First-principles data

[DFT (PBE)] ordered Cs0.5Na0.5F(11-20) surface (R-3m), film 9.5 angstroms in thickness: E_vac − E_VBM = 5.41 eV
[DFT (PBEsol)] NiFe(001) surface (Pmma), film 17.2 angstroms in thickness: average DOS within approximately ±0.2 eV of the Fermi level = 0.817 states/eV per atom, spin polarization near the Fermi level = -53.36 %, maximum site-projected spin moment = 2.798 μB
[DFT (PBEsol)] CoAg (P4/nmm): wavenumber of the lowest-lying optical phonon at the Brillouin zone centre (negative if imaginary) = 93.73 1/cm
[DFT-LDA] wurtzite CdTe (P63mc): V/N = 33.1 Å³ per atom; vs expt.: CdTe (F-43m): volume 34.01 Å³/atom (diffraction)
[r2SCAN+rVV10] InGaAl2O6 (Cm), Si_In, 1 in every 4 substituted (remark: doubtful: it includes the strain energy of another functional's geometry): substitution energy E_sub = -0.53 eV
[HSE06@PBE] InGa3Se2S2 (P3m1): calculated maximum bandgap in the neighbourhood of the Fermi energy = 1.743 eV, calculated energy gap between occupied and unoccupied states = 1.743 eV
[DFT (PBEsol)] In2AlSb2As(11-20) surface (P3m1), film 4.4 angstroms in thickness: EA = 3.71 eV
[SevenNet-l3i5 (machine-learned potential)] Al2PAs (R3m), (11-20) surface, 6.0 Å film: surface formation energy = 0.82 J/m2
[HSE06@PBE] wurtzite GaAs(11-20) surface (P6_3mc), film 12.2 angstroms in thickness: E_vac − E_VBM = 5.36 eV; vs expt.: GaAs (phase not stated): ionisation energy 5.47 eV (photothreshold)
[r2SCAN+D3(BJ)] Mo2SSe2Te (P2_1/m), 2D sheet, 2 monolayers: electron effective mass = 0.63 m_e
[DFT (PBE)] TiNbSi4 (F222), (110) surface, 8.4 Å film: average distance from each atom to its closest neighbor = 2.514 Å, film thickness (nucleus to nucleus) = 7.747 Å, minimum interatomic distance = 2.453 Å
[DFT (PBEsol)] TiVGe2Si2 (C2): calculated band gap E_g = 0.00 eV
[DFT (PBE)] ZrTa3C4 (P21/m), (010) surface, 4.8 Å film: work function φ = 3.95 eV
[DFT (PBEsol)] Sn3PbO4, 2D sheet (remark: doubtful): EA = 2.72 eV
[r2SCAN meta-GGA] rock-salt MgSe (Fm-3m), (001) surface, 13.6 Å film: average distance from each atom to its closest neighbor = 2.684 Å, film thickness (nucleus to nucleus) = 11.12 Å, minimum interatomic distance = 2.612 Å
[r2SCAN+rVV10] zincblende BN(110) surface, film 3.8 angstroms in thickness: E_vac − E_VBM = 6.48 eV